Computed values

Pd<sub>3</sub>Ge<sub>4</sub> (R-3m, #166) by DFT (r2SCAN) -> volume per atom 17.4 Å^3/atom
FeCrTeO<sub>6</sub> (P4<sub>2</sub>nm, #102) by r2SCAN+U -> volume per atom 10.6 Å^3/atom
LaMg<sub>2</sub> (P-62m, #189) by r2SCAN+rVV10 -> volume per atom 29.1 Å^3/atom; vs expt.: LaMg2 (Fd-3m): volume = 28.14 Å³/atom (diffraction)
YIrAl (Pnma, #62) by DFT (r2SCAN) -> volume per atom 19.1 Å^3/atom